r²SCAN+rVV10 run on Rb2 Sb3 Te6 (C2/m), wavelength: 633, thickness: 10 finished: b* color value (+ yellow, − blue) = -1, C* value in CIELAB colour space = 2, solar absorption efficiency of a flat surface = 61 %, visible light transmittance of a film 10 nm thick = 23 %, hyperbolic bandwidth = 0.22 eV, polarised reflectance contrast ΔR at 633 nm = 13 points
DFT-r2SCAN run on C1 Ga2 Ti6(0001) (P-3m1) finished: surface energy γ = 1.91 J/m^2
linear response in r²SCAN run on Ba3 In5 Pd6 (Immm) finished: λep = 0.55
Boltzmann equation in r²SCAN, with Th's mass set to 40 run on B2 O5 Th1 (C2/c), temperature: 300, mass of: Th, mass: 40.0 finished: relative coherence contribution to the lattice thermal conductivity at 300 K (BTE, r2SCAN, one element's mass changed) = 32.38 %, r2SCAN BTE 4ph share of heat-carrying phonon scattering at T = 300 K with mass substitution on one element = 33.1 %, phonon MFP at 50% κL accumulation at 300 K from the r2SCAN BTE with the atomic mass of one element modified = 9.9 nm, BTE-calculated LTC along the a axis at 300 K using r2SCAN with one element assigned a different mass = 2.97 W/m-K, κL along b at 300 K (r2SCAN, phonon BTE, modified mass for one element) = 1.96 W/m-K, κph ∥ c (300 K, phonon BTE, DFT-r2SCAN, modified mass for one element) = 2.26 W/m-K
DFT-r2SCAN run on ZrVW (Imma) finished: E_f = -0.07 eV/atom
r²SCAN+U run on Mn1 O8 P2 Sr1 Zn1(01-1) (P-1) finished: IP = 6.38 eV
r²SCAN+rVV10 run on Ag1 Sb1 Te2 (P4/mmm) finished: E_f = -0.04 eV/atom; vs experimental value: Ag1 Sb1 Te2 (Fm-3m): formation enthalpy = -44.5 kJ/mol (298 K, EMF)
DFT-HSE06 run on K2 P2 S6 (Immm) finished: computed bandgap energy = 2.63 eV
DFT-r2SCAN run on ZrSnO3 (R-3c) finished: atomic volume = 13.9 Å³ per atom
DFT-r2SCAN run on B2 Os1 W2 (Pnnm) finished: bulk modulus B = 365 GPa
r²SCAN+rVV10 run on Hf2 N4 Zr1(101) (Pnma) finished: surface energy γ = 2.15 J/m^2
r²SCAN, with independent particles run on Al1 La2 Pd2 (C2/c) finished: imaginary part of the film's refractive index at 193 nm = 1.85, Re(ñ) of the film at 193 nm = 1.08, thickness for OD 3 at 193 nm = 61 nm
derived from HSE06, and from the Bethe-Salpeter equation (on r²SCAN's bands, from G0W0's gap), with any spin-orbit correction run on Ba1 Ge1 O6 Te1 (P-6c2) finished: first bright exciton energy with spin-orbit correction = 5.70 eV
DFT-HSE06 run on zinc-blende AlN, carriers: electrons (remark: or more) finished: smallest HSE06-calculated vertical energy difference between the electron band and the next band near the CB edge = 3 eV, minimum vertical separation between the two lowest conduction bands near the CBM (HSE06, up to 5 eV) = 5.00 eV
HSE06+D3 run on Cs1 S2 Sb1 (P21/c) finished: atomic volume = 30.7 Å³ per atom; vs experimental value: volume = 32.64 Å³/atom (diffraction)
r²SCAN+rVV10 run on Se3 Ti1(10-1) (P21/m) finished: surface energy γ = 0.27 J/m^2